According to r2SCAN meta-GGA, D03 AlCu3 has a formation energy per atom of -0.19 eV/atom. Measurements on AlCu3 (phase not stated) find a formation enthalpy of -16.8 kcal/mol, or -0.182 eV/atom (298 K).

According to HSEsol, In4AuCu (No. 123) (remark: without LO-TO splitting) has a highest Γ-point phonon frequency of 170 cm-1.

According to HSE06 hybrid DFT, InAuBa (No. 187) (lattice fixed to that of BaPdIn) has a calculated band gap Eg of 0.00 eV.

According to HSE06 hybrid DFT, CuScSe2 (No. 113) (lattice fixed to that of ScCuS2) has a calculated lowest direct bandgap of 1.543 eV.

At the DFT (PBEsol) level, TlKI2 (No. 160) (ε_[11-20] = +3%, uniaxial) shows a strain energy Es of 1.109 meV atom⁻¹ and a uniaxial stress σ (positive in tension) of 0.280 GPa.

According to HSE06 hybrid DFT, β-HfBaP2O8 (+0.75% (0001) biaxial strain) has a calculated band gap Eg of 6.12 eV.

According to DFT (PBEsol), HgCd2MgSSe3 (No. 6) has a lowest optical phonon frequency at Γ (imaginary shown as negative) of 25.83 cm-1.

According to HSE06 hybrid DFT, Ti2NbAl5 (Pmmm) has a near-Fermi-level density of states (DOS, window half-width ≈ 0.2 eV) of 0.275 states/eV per atom, a G_VRH of 89.77 GPa, a VRH Young's modulus of 217.9 GPa, a Poisson's ratio (Hill) of 0.213, a speed of sound (longitudinal, polycrystalline) of 7.643 km/s and an aggregate shear-wave velocity VS of 4.613 km/s.

At the vdW-DF2 level, molybdenum disilicide (MoSi2) (No. 63) shows an atomic volume of 14.8 Å^3/atom. In the lab, MoSi2 (I4/mmm) shows a volume of 13.42 Å³/atom (diffraction).

According to HISS, Z-phase CrNbN (ε_[001] = +2%, uniaxial) (remark: without LO-TO splitting) has a highest Γ-point phonon frequency of 617 cm-1.

According to r2SCAN meta-GGA, SnHgAgCuS4 (No. 82) (+2.25% (001) biaxial strain) has an out-of-plane strain ε⊥ for the (001) orientation of -3.369 %.

At the HSE06 hybrid DFT level, Al6PAs5 (No. 21) shows a calculated lowest direct bandgap of 2.118 eV.

According to r2SCAN+rVV10, TiVB4 (P6/mmm) (2 + 2 superlattice) has a near-Fermi-level density of states (DOS, window half-width ≈ 0.4 eV) of 0.272 states/eV per atom.

At the DFT (PBEsol) level, NbWHfC3 (P3m1) shows a second-order elastic constant C33 of 313.4 GPa, a second-order elastic constant C44 of 58.01 GPa, a Poisson's ratio (Hill) of 0.370, a speed of sound (longitudinal, polycrystalline) of 5.533 km/s, an aggregate shear-wave velocity VS of 2.511 km/s and a θD^el of 350.3 K.

At the PET-OMat-S+D3(BJ) (machine-learned potential) level, 4H-gallium selenide (ε_[1-100] = -1%, uniaxial) shows a strain energy Es of 0.615 meV atom⁻¹ and a uniaxial stress σ (positive in tension) of -0.822 GPa.

According to r2SCAN+D3(BJ), Ti2N2O (C2/m) has a calculated lowest direct bandgap of 0.956 eV.

At the MACE-MPA-0 (machine-learned potential) level, In3MgNi2Rh2 (No. 69) shows an atomic volume of 16.0 Å^3/atom.

At the optB86b-vdW level, palladium diselenide (PdSe2) (No. 61) (ε_[100] = -2%, uniaxial) shows an atomic volume of 20.0 Å^3/atom. Measurements on unstrained PdSe2 (Pbca) find a volume of 21.20 Å³/atom (diffraction).

At the HISS+SOC level, PbTl2Cl6 (No. 164) shows a calculated lowest direct bandgap of 3.381 eV, a second-order elastic constant C11 of 22.68 GPa, a second-order elastic constant C12 of 7.99 GPa, a second-order elastic constant C13 of -0.49 GPa, a second-order elastic constant C33 of 3.04 GPa and a second-order elastic constant C44 of -0.24 GPa.

According to PBEsol+D3(BJ), Cs2AlCl5 (P4/mmm) has a second-order elastic constant C33 of 57.50 GPa, a second-order elastic constant C44 of 14.70 GPa, a Poisson's ratio (Hill) of 0.233, a speed of sound (longitudinal, polycrystalline) of 3.270 km/s, an aggregate shear-wave velocity VS of 1.929 km/s and a θD^el of 205.7 K.

At the HSE06 hybrid DFT level, BaSrPdAg (Amm2) (+2% biaxial strain in the (001) plane, other dimensions held) shows a calculated band gap Eg of 0.00 eV.

At the PET-OMAD-S (machine-learned potential) level, V2TaSiC4 (No. 156) shows a G_VRH of 75.76 GPa, a VRH Young's modulus of 202.6 GPa, a second-order elastic constant C11 of 333.1 GPa, a second-order elastic constant C12 of 150.0 GPa, a second-order elastic constant C13 of 139.2 GPa and a second-order elastic constant C33 of 338.8 GPa.

At the DFT (PBEsol) level, Re2SrBa2O8 (No. 166) (remark: not the ground state; doubtful: the gap is so narrow that the bands may be inverted) shows a hole eff. mass (directional harmonic avg.) of 1.823 m0.

According to WC, MgBa2O3 (No. 164) has an atomic volume of 16.8 Å^3/atom.